Calculated properties

hybrid DFT (HSE06) run on Ca2CoZnO2Se2 [P3m1] (remark: not the ground state) finished: largest on-site spin moment = 2.457 Bohr magnetons
B3PW91 run on Ba2LaRuO6 [P-1, No. 2], at 8 gigapascals (remark: not the ground state) finished: largest on-site spin moment = 2.125 Bohr magnetons [experiment: Ba2LaRuO6 (P-1) at ambient pressure: ordered moment 1.96 μB (powder, for Ru, neutron diffraction)]
DFT (r2SCAN) run on Mn2Bi [P4/nmm, No. 129] (remark: not the ground state) finished: largest on-site spin moment = 4.168 Bohr magnetons
PBEsol+U run on AgMn2InTe4 [I-42m, No. 121] finished: largest on-site spin moment = 4.548 Bohr magnetons
hybrid DFT (HSE06) run on Sr2Fe2OSe2F2 [I4/mmm, No. 139] finished: largest on-site spin moment = 3.506 Bohr magnetons
vdW-DF-C09 run on Li4IrO4 [C2/m, No. 12] (remark: not the ground state) finished: largest on-site spin moment = 1.606 Bohr magnetons
LC-ωPBE run on NiP2O6 [C2/m, No. 12], cell parameters taken from NiV2O6 finished: largest on-site spin moment = 1.768 Bohr magnetons
DFT (r2SCAN) run on Sr2ScRuO6 [Fm-3m, No. 225], cell parameters taken from Ba2ScRuO6 finished: largest on-site spin moment = 1.791 Bohr magnetons [experiment: unstrained Sr2ScRuO6 (P21/c): ordered moment 1.97 μB (for Ru, 3 K, neutron powder diffraction)]
DFT (r2SCAN) run on Sr2Mn2OTe2F2 [I4/mmm] finished: largest on-site spin moment = 4.147 Bohr magnetons
DFT (r2SCAN) run on Ca2ZrMnO6 [Fm-3m, No. 225] (remark: not the ground state) finished: largest on-site spin moment = 2.567 Bohr magnetons
TASK run on HgMn3S2Te2 [Cm, No. 8] finished: largest on-site spin moment = 4.421 Bohr magnetons
SCAN run on RbCrTeS [Cm, No. 8] finished: largest on-site spin moment = 3.175 Bohr magnetons
PBE0 run on Cd2MnS3 [P6_3mc, No. 186], (11-20) in-plane biaxial strain of +3%, no out-of-plane cell relaxation (remark: not the ground state) finished: largest on-site spin moment = 4.554 Bohr magnetons
r2SCAN0 run on RuHCl6 [C2/m, No. 12], at 2 gigapascals finished: largest on-site spin moment = 2.066 Bohr magnetons
r2SCAN+rVV10 run on CuGeF6 [P-1], -1% biaxial strain in the (001) plane finished: largest on-site spin moment = 0.822 Bohr magnetons
PBEsol+SOC run on PRhF6 [R-3, No. 148] finished: largest on-site spin moment = 1.778 Bohr magnetons, largest orbital moment magnitude on any atom = 0.391 Bohr magnetons